DFT results

crystal; symmetry; system; method; remark; result; experiment
KRhGeS4; #74; on the lattice of AgRhGeS4; LC-ωPBE; -; "calculated smallest direct gap 6.998 eV; median energy of the optical transitions 11.47 eV"; -
C3Si2; #74; -; GFN1-xTB (tight binding); -; volume 10 Å³ per atom; -
MnIr3; #139; spins 120° spiral; r²SCAN; doubtful; energy relative to the parallel start -107.7 meV per Mn atom; -
CaIrO3-type magnesium metagermanate; -; at 8 GPa; SCAN+rVV10; -; hole mass (harmonic mean over directions) 1.666 m_e; -
WTiCo8Al2; P3m1; -; HSE; -; net magnetic moment 1.2 μB per atom; -
PbHgS2; #156; -; GGA-PBEsol; -; formation energy -0.3 eV per atom; -
Mg4LaAl3; P4/mmm; -2% biaxial strain in the (100) plane; GGA-PBEsol; -; volume 23 Å³ per atom; -
SrPdAl3; #107; -; HSE; -; density of states within about 0.2 eV of the Fermi level 0.351 states/eV per atom; -
Cs2TlCl5; #107; -; B3PW91; -; "calculated smallest direct gap 4.029 eV; median energy of the optical transitions 10.96 eV"; -
MnCoF6; #148; -; MACE-MPA-0 (machine-learned potential); not the ground state; volume 13 Å³ per atom; -
TiMoPbC; #186; -; DFT-LDA; doubtful: it includes the strain energy of another functional's geometry; formation energy -0.3 eV per atom; -
Sn5SSe3Te; #107; +1% uniaxial strain along [001]; PET-OMAD-S (machine-learned potential); -; volume 27 Å³ per atom; -
LaY5Bi6; #12; -0.8% uniaxial strain along [100]; r²SCAN; -; "lattice constant a 7.750 Å; lattice constant b 13.56 Å; lattice constant c 7.839 Å; density 7.858 g/cm³; mean distance to the nearest neighbour 3.155 Å; shortest distance from Y to its first shell of neighbours 3.123 Å"; -
h-boron nitride; -; -1.5% biaxial strain in the (0001) plane; GFN1-xTB (tight binding); -; volume 9 Å³ per atom; unstrained BN (P63/mmc): volume 9.04 Å³/atom (diffraction)
Y3CoScS7; #173; -; GGA-PBEsol; -; volume 20 Å³ per atom; -
RuW3C2N2; #156; -; AM05; doubtful: it includes the strain energy of another functional's geometry; formation energy -0.1 eV per atom; -
NbTa2SiC4; #156; -; LAK; -; density of states within about 0.2 eV of the Fermi level 0.234 states/eV per atom; -
Mg3Pd4Ga2; #164; +1.2% biaxial strain in the (0001) plane; optB86b-vdW; -; density of states within about 0.2 eV of the Fermi level 0.367 states/eV per atom; -
AuCu4In; #65; -; PET-OMat-S (machine-learned potential); -; "shear modulus (Hill average) 25.01 GPa; Young's modulus (Hill average) 70.25 GPa; Poisson's ratio (Hill average) 0.404; longitudinal speed of sound in a polycrystal 3.783 km/s; transverse speed of sound in a polycrystal 1.516 km/s; elastic Debye temperature 210.2 K"; -
Hf3Nb3Pt2; #25; -4.5% uniaxial strain along [010], other dimensions held; AM05; -; density of states within about 0.2 eV of the Fermi level 0.632 states/eV per atom; -
L10 FeNi; P4/mmm; -; HSE03; -; "density of states within about 0.2 eV of the Fermi level 0.424 states/eV per atom; spin polarisation near the Fermi level -51.79 %; largest spin moment on one atom 3.035 μB"; FeNi (alloy, Fm-3m): ordered moment 2.6 μB (for Fe, neutron diffuse scattering)
InLuGe2O7; #12; on the lattice of InScGe2O7; r²SCAN; -; median energy of the optical transitions 10.65 eV; -
NbS2; -; sheet, +2% uniaxial strain in its plane, at right angles to a shortest lattice vector; WC; without LO-TO splitting; highest zone-center phonon frequency 396 cm⁻¹; -
Cu9Se8; Fm-3m; -; SevenNet-l3i5 (machine-learned potential); -; bulk modulus 58 GPa; -